r²SCAN run on BaMgMoO5 in P2_12_12_1 finished: magnetization M = 0.0 μB/atom
r²SCAN run on CuGaO in I4/mmm finished: magnetization M = 0.0 μB/atom
r²SCAN run on HgMnF4 in I41md finished: magnetization M = 0.0 μB/atom
r2SCAN+U+rVV10 run on Fe3(PO4)(OH)6·3H2O in R3m finished: atomic volume = 9 Å^3/atom
r2SCAN+rVV10 run on V2OS3 in Cc (remark: the magnetic order is undecided) finished: magnetization M = 0.2 μB/atom
r2SCAN+rVV10 run on ZrAs2O5 in P-1 finished: enthalpy of formation = -2.2 eV atom⁻¹
r2SCAN+U run on La4Cu3MoO12 in P2_1/m finished: atomic volume = 15 Å^3/atom [measured: La4Cu3MoO12 (Pm): volume 14.90 Å³/atom (153 K, diffraction)]
r2SCAN+U run on CoIBr in Cc finished: calculated E_gap = 2.6 eV
HSE06 run on NdCuO3 in R-3c (remark: 4f moments left out) finished: magnetization M = 0.0 μB/atom
HSE06 run on Fe2O3 in Cmc2_1 finished: average altermagnetic spin splitting (HSE06) = 0.026 eV
r²SCAN run on HfTi2Cr3Ge3(110) surface in Pnma finished: work function Φ = 4.4 eV
r²SCAN run on Ti2RuSi in I4/mcm (remark: the magnetic order is undecided) finished: magnetization M = 0.3 μB/atom
r²SCAN run on ScGa2N3 in Cmc2_1 finished: calculated smallest direct gap = 3.51 eV
r²SCAN run on LuNi3H in Pm-3m finished: density ρ = 10.65 g cm⁻³, E_compound − E_competing phases = 143 meV per atom, energy of cohesion = 4.40 eV atom⁻¹, Fermi-level density of states = 0.22 per eV per atom
r2SCAN+rVV10 run on PdGa2Se4 in Pnnm finished: atomic volume = 24 Å^3/atom
r2SCAN+rVV10 run on MgGa2TiO6 in P-1 finished: magnetization M = 0.0 μB/atom
r²SCAN run on YInW2N6 in C2/c finished: magnetization M = 0.0 μB/atom
r²SCAN run on Rb3Na2SiP3(001) surface in P2_1/c finished: valence band maximum below the vacuum level = 1.6 eV
r2SCAN+U run on CsFeO2 in Ima2 finished: density ρ = 4.87 g cm⁻³, E_compound − E_competing phases = 7 meV per atom
r²SCAN run on SrPt2 in Fd-3m finished: incompressibility = 131 GPa
r²SCAN run on VMo2 in C2/m finished: shear modulus G = 101 GPa, elastic modulus = 267 GPa
r²SCAN run on Hf2GeO6 in P-1 finished: atomic volume = 11 Å^3/atom
r²SCAN run on Lu2MoFe3 in P6_3/mmc finished: enthalpy of formation = 0.0 eV atom⁻¹
HSE06 run on rutile-type ZrO2 finished: calculated E_gap = 5.2 eV [measured: ZrO2 (monoclinic, P21/c): band gap 5.83 eV (direct)]